Computed values

## HfTaNbC3 (I4mm)
PBEsol results
density: 11.91 g/cm³
mean distance to the nearest neighbour: 2.227 Å
lattice constant a: 3.179 Å
lattice constant c: 13.47 Å
mean distance from the Hf site to its 6 nearest neighbours: 2.256 Å

## SrGaSiH (P3m1, #156), ε_biax = -1% in the (0001) plane
PBE0@PBE results
computed band gap: 1.48 eV

## sphalerite (ZnS), ε_biax = +2% in the (001) plane
Stillinger-Weber (force field) results
energy relative to the unstrained cell: 4.006 meV/atom
mean in-plane stress, positive in tension: 1.648 GPa

## VNbN2 (P-6m2, #187)
PBE results
density of states within about 0.2 eV of the Fermi level: 0.300 states/eV per atom
mean Fermi velocity: 3.270 10⁵ m/s

## periclase (MgO), pressurized to 4.5 GPa
PBE results
bulk modulus: 171 GPa
lab value: MgO (Fm-3m) at ambient pressure: bulk modulus = 160.3 GPa (isothermal)

## hcp Hf
PBE results
volume: 22.6 Å³ per atom
lab value: volume = 22.35 Å³/atom (diffraction)

## Ti3HfCN3 (P4mm, #99)
r²SCAN+SOC results
density of states within about 0.2 eV of the Fermi level: 0.347 states/eV per atom

## KYS2 (R-3m, #166), ε_biax = +0.75% in the (0001) plane
PBE results
computed band gap: 2.33 eV
lab value: KYS2 (R-3m): optical gap = 4.01 eV (at room temperature, from photoluminescence excitation spectra, on an Eu-doped single crystal)

## hexagonal WC, uniaxially strained by +1.2% along [0001]
PBEsol results
resistivity from phonons at 300 K (in the basal plane): 12.40 μΩ cm
resistivity from phonons at 300 K (along c): 9.893 μΩ cm
electron-phonon coupling constant λ: 0.153
electrons' mean free path at 300 K: 26.24 nm
lab value: unstrained WC (P-6m2): resistivity = 19 μΩ cm; unstrained WC (hexagonal, P-6m2): resistivity = 20 μΩ cm (293 K)

## RuO2 (P4_2/mnm, #136), uniaxially strained by -0.5% along [001]
r2SCAN results
density of states within about 0.2 eV of the Fermi level: 0.492 states/eV per atom
Drude plasma energy (mean over directions): 3.427 eV
Drude plasma energy (in the basal plane): 3.466 eV
Drude plasma energy (along c): 3.348 eV
resistivity times mean free path, ρλ (mean over directions): 13.97 10⁻¹⁶ Ω m²
resistivity times mean free path, ρλ (in the basal plane): 13.76 10⁻¹⁶ Ω m²
lab value: RuO2 (P42/mnm): plasma energy = 3.16 eV (in the basal plane, for light polarised along a, at 10 K and at room temperature, from optical reflectivity, on a single crystal); unstrained RuO2 (P42/mnm): plasma energy = 5.22 eV (Drude term of Drude-Lorentz fit, bulk)

## antifluorite K2Se (Fm-3m, #225), pressurized to 1 GPa
PBEsol on HSE06 bands with spin–orbit coupling results
electron mobility at 300 K (mean over directions): 60.47 cm²/(V s)

## BeCdSSe (P3m1)
optB86b-vdW results
electron effective mass: 0.15 electron masses